| Compound | Symmetry | Method | Result | observed |
|---|---|---|---|---|
| ZnS | P3m1 | r²SCAN | band gap E_g neglecting spin-orbit coupling (r2SCAN) 2.71 eV | ZnS (β, zincblende, F-43m): band gap = 3.84 eV |
| Sr4HgF10 | I4/m | r²SCAN | band gap E_g neglecting spin-orbit coupling (r2SCAN) 4.30 eV | - |
| La₂Au₃Ga₄Sn | P4̄m2 | r²SCAN | resistivity–mean free path product along the worst axis 37.6 ×10⁻¹⁶ Ω m² | - |
| CsGd(SO4)2 | R32 | HSE | computed energy gap 7.25 eV | - |
| YInPo2 | R-3m | r2SCAN+rVV10 | real part of the dielectric function at 633 nm 21; Im(ε) at 633 nm 3.9 | - |
| Cs4SnS4 | P42/nmc | r2SCAN+rVV10 | electron effective mass m_n* (density of states) 0.53 m₀; effective density of states at the conduction band edge at 300 K 9.6e+18 cm^-3; energy separation to the next conduction band 0.02 eV; effective hole mass 2.8 m₀; m_h* (DOS) 7.0 m₀; effective DOS N_v (T = 300 K) 4.6e+20 cm^-3 | - |
| Ca₄Si₃O₉(OH)₂ | Ama2 | r²SCAN | mean atomic volume 12.1 Å3/atom | volume = 12.09 Å³/atom (296 K, diffraction) |
| cubic Laves phase Au₂Bi | - | r²SCAN | lightness (L*) 78; CIELAB a* (+ red, − green) 0.00; CIELAB b* -5; chroma C* 5 | - |
| D019 Mg₃Sn | - | r²SCAN | average QTAIM atomic volume of Mg 11.2 Å³; average QTAIM atomic volume of Sn 55.0 Å³ | - |
| Mg₉Fe₃Al₈Si₁₂O₄₈ | P1 | r2SCAN+U | O 2p orbital occupancy per atom 5.2; DOS-weighted average of E − E_VBM over occupied O 2p states -4.23 eV | - |
| Tl₆Si₂O₇ | P3̄ | r²SCAN | electron band mass 0.44 m₀ | - |
| CsKNpF₆ | P3̄1c | r2SCAN+U | mean atomic volume 24.7 Å3/atom | - |
| CsCuNpS₃ | Cmcm | r2SCAN+rVV10 | DOS-weighted average of E − E_VBM over occupied Np 5f states -0.78 eV; S 3p orbital occupancy per atom 4.7; DOS-weighted average of E − E_VBM over occupied S 3p states -2.71 eV | - |
| NaB(OH)₄ | P2₁/c | r2SCAN+rVV10 | m_h* (DOS) 9.2 m₀; effective DOS N_v (T = 300 K) 7e+20 cm^-3; valence-band separation E_v1 − E_v2 0.00 eV | - |
| Hf4PdZn3 | P4/mmm | r²SCAN | spectral width of the indefinite-permittivity range 0.00 eV; average interband ε₂ between 800 and 2500 nm 36 | - |
| Sc₆PSe₂S₃ | C2/m | r²SCAN | Sc 3d PDOS at E_F (states/eV/Sc atom) 0.67; P 3p PDOS at E_F (states/eV/P atom) 0.041; Se 4p PDOS at E_F (states/eV/Se atom) 0.061; S 3p PDOS at E_F (states/eV/S atom) 0.039 | - |
| ScNbSb | Pnma | r²SCAN | real part of the dielectric function at 633 nm 3.3; Im(ε) at 633 nm 19 | - |
| Ba₂AgZn | Amm2 | r²SCAN | elastic constant C44 10.0 GPa; elastic constant C55 10.1 GPa; elastic constant C66 7.2 GPa | - |
| SrIr2Sb2 | C2/m | r²SCAN | interband ε_2 at 3 eV 11; interband ε_2 at 5 eV 7.0 | - |
| Rb₂LiUSe₄ | P2/m | r2SCAN+rVV10 | nearest-neighbour bond length d(U–Se) 2.67 Å; nearest-neighbour bond length d(Li–Se) 2.81 Å; nearest-neighbour bond length d(Rb–Se) 3.35 Å | - |
| HfNb₂Au₆ | R3̄m | r²SCAN | unscreened plasma energy of the conduction electrons 3.10 eV; lowest of the three principal unscreened plasma energies 2.87 eV; first (lowest) plasmon energy 12.33 eV; localized surface plasmon resonance quality factor −ε_1/ε_2 at 633 nm 0.18; solar absorptance α_s (opaque) 40 %; T_lum (film thickness 10 nm) 15 % | - |
| C8H14N4O4S2Zn | C2/c | r2SCAN+rVV10 shifted to the HSE06 gap | refractive index in the long-wavelength limit 1.70; high-frequency dielectric constant 2.90; n(589 nm) 1.74; Δn(λ → ∞) 0.058; refractive-index anisotropy at 589 nm 0.071; Abbe number (ν_d) 28 | - |
| K₄PbF₆ | R3̄c | r²SCAN | ratio of bulk modulus to shear modulus 3.37; longitudinal wave velocity 3.11 km s⁻¹; v_t 1.43 km s⁻¹; mean sound speed 1.61 km s⁻¹; Debye temperature 179 K; minimum phonon thermal conductivity 0.46 W/(m·K) | - |
| NaAg2PdCl8 | P2/m | r²SCAN | E_f -0.80 eV atom⁻¹ | - |